Calculated properties

Task: estimate the TASK result for O6ScSr2Ta [#123].
Answer: calculated band gap 3.92 eV

Q: What does LDA give for NbZn3Zr4 [#123]?
A: The calculated band gap is 0.00 eV.

Task: estimate the HSE06 result for Al2CO [P-4m2].
Answer: calculated band gap 1.95 eV

Task: estimate the HSE06 result for BaO12SrTa4 [#10].
Answer: calculated band gap 4.62 eV

Q: What does r²SCAN give for AlF6Ta [#225]?
A: The calculated band gap is 3.37 eV.

Q: What does optPBE-vdW give for SbSc2Se [#187]?
A: The calculated band gap is 0.00 eV.

Task: estimate the HLE17 result for Br8MgPb2Zn [#12] (-4.5% axial strain in the [010] direction).
Answer: calculated band gap 3.24 eV

Q: What does PBEsol give for Ti2As2TeSe [Imm2] (remark: doubtful: it relaxed to a cell whose proportions differ from the given one's by over 8%)?
A: The calculated band gap is 0.00 eV.

Q: What does WC give for CaHfPt2Al [I-4m2]?
A: The calculated band gap is 0.00 eV.

Task: estimate the r²SCAN result for Fe2InNi2 [#166].
Answer: calculated band gap 0.00 eV

Q: What does GW (G₀W₀@r2SCAN) give for In2Se4Sr [#97]?
A: The calculated band gap is 3.02 eV.

In experiments on Rh (Fm-3m), the band gap is 0 eV (a metal, no gap).
Q: What does MS2 give for Rh [P63/mmc]?
A: The calculated band gap is 0.00 eV.

Task: estimate the HSE06+D3(BJ) result for LiS8 [#2] (P = 3 GPa).
Answer: calculated band gap 0.00 eV

Task: estimate the GW (G₀W₀@r2SCAN) result for CCuN [#183] (constrained to the AuCN lattice).
Answer: calculated band gap 2.31 eV

Q: What does HSE06 give for AlCdCuS3 [#8] ((001) biaxial strain, ε = +1%)?
A: The calculated band gap is 1.92 eV.

In experiments on unstrained ScSi (Cmcm), the band gap is 0 eV (metallic, no gap).
Q: What does HISS give for CrB-type ScSi (-3% [010] uniaxial strain, lateral dimensions fixed)?
A: The calculated band gap is 0.00 eV.